Computed values

InAl2P3 (I-4m2), on the lattice of InAl2As3 | GGA-PBEsol | VRH shear modulus G 38.41 GPa | Young's modulus (Voigt–Reuss–Hill average) 90.73 GPa | C11 104.7 GPa | C12 9.74 GPa | C13 28.71 GPa
triclinic AgHZnP₂O₇ (No. 2) | MACE-MPA-0 (machine-learned potential) | VRH shear modulus G 19.79 GPa | Young's modulus (Voigt–Reuss–Hill average) 50.90 GPa | Poisson's ratio ν_H in the Hill approximation 0.286 | longitudinal sound speed in the polycrystalline material 4.062 km/s | transverse sound velocity v_t of the polycrystalline aggregate 2.224 km/s | elastic-constant Debye temperature T_D 322.1 K
trigonal Cd₆S₃SeTe₂ (No. 156) | PET-OMat-S (machine-learned potential) | VRH shear modulus G 10.75 GPa | Young's modulus (Voigt–Reuss–Hill average) 29.81 GPa | C11 62.91 GPa | C12 36.67 GPa | C13 30.72 GPa | C33 73.08 GPa
cubic perovskite cesium lead bromide | LDA | VRH shear modulus G 9.99 GPa | Young's modulus (Voigt–Reuss–Hill average) 26.48 GPa | C11 61.36 GPa | C12 7.18 GPa | C44 4.34 GPa; vs observed: C44 = 2.45 GPa (at 420 K, by inelastic neutron scattering, on a single crystal); CsPbBr3 (Pnma): Young's modulus = 15.8 GPa